Computed values

## AgCuSiS₃ (Cc)
r²SCANh results
mean atomic volume: 19.3 Å3/atom

## Ba₂Cu₂Te₂Se (R-3m)
GGA-PBE results
mean atomic volume: 30.2 Å3/atom

## ordered Cs₀.₅Li₀.₅Se (I4/mcm)
r²SCAN results
mean atomic volume: 33.0 Å3/atom

## NaEuAu5Si3 (P4mm)
r²SCAN results
mean atomic volume: 19.8 Å3/atom

## Np2MoO7 (Cmcm)
r²SCAN results
mean atomic volume: 15.5 Å3/atom

## CsP₃O₈ (P1)
r²SCAN results
mean atomic volume: 18.2 Å3/atom

## Li6MgSn (Fm-3m)
r²SCAN results
mean atomic volume: 19.4 Å3/atom

## KReO4 (I41/a)
GGA-PBE results
mean atomic volume: 18.4 Å3/atom
experiment: volume = 16.92 Å³/atom (diffraction)

## KPt₂O₆ (P-31m)
r²SCAN results
mean atomic volume: 15.6 Å3/atom

## ScCu₄In (F-43m)
GGA-PBE results
mean atomic volume: 14.9 Å3/atom

## NiPdO2 (R-3m)
r²SCAN results
mean atomic volume: 10.7 Å3/atom

## BeB2O4 (Cc), no spin
GGA-PBE results
mean atomic volume: 6.8 Å3/atom